With DFT (PBEsol), we obtain for Mg4RhAg (space group P4/mmm) (remark: without LO-TO splitting) a highest phonon wavenumber at q = 0 (without LO–TO splitting) of 338 1/cm.
Calculations on In4NPAs2 (space group P3m1) with SevenNet-0 (machine-learned potential) (remark: without LO-TO splitting) yield a highest phonon wavenumber at q = 0 (without LO–TO splitting) of 463 1/cm.
With DFT (PBEsol), we obtain for AgSbS (space group C2/m) (remark: doubtful: it relaxed to a cell whose proportions differ from the given one's by over 8%; without LO-TO splitting) a highest phonon wavenumber at q = 0 (without LO–TO splitting) of 260 1/cm.
With PET-OMAD-S (machine-learned potential), we obtain for B4AlN2As3 (space group R3m) (remark: without LO-TO splitting) a highest phonon wavenumber at q = 0 (without LO–TO splitting) of 1056 1/cm.
Calculations on Zn3CdSn8 (space group Pm-3m) with DFT (PBEsol) (remark: doubtful: differences from other cells or methods may come from unequal k-meshes, smearings or other settings; without LO-TO splitting) yield a highest phonon wavenumber at q = 0 (without LO–TO splitting) of 147 1/cm.
Calculations on Ta2WNi (space group P4/mmm) with DFT-LDA (remark: without LO-TO splitting) yield a highest phonon wavenumber at q = 0 (without LO–TO splitting) of 203 1/cm.
Calculations on Hf3Se2 (space group I4/mmm) with r²SCAN+D3(BJ) (remark: without LO-TO splitting) yield a highest phonon wavenumber at q = 0 (without LO–TO splitting) of 199 1/cm.
With PET-OMAD-S+D3(BJ) (machine-learned potential), we obtain for CO2 phase I (P = 4 GPa) (remark: without LO-TO splitting) a highest phonon wavenumber at q = 0 (without LO–TO splitting) of 2392 1/cm. As measured, CO2 (alpha-CO2 (cubic), Pa-3) has a highest zone-centre phonon of 2344 cm⁻¹ (film, 65 K, infrared transmission spectroscopy).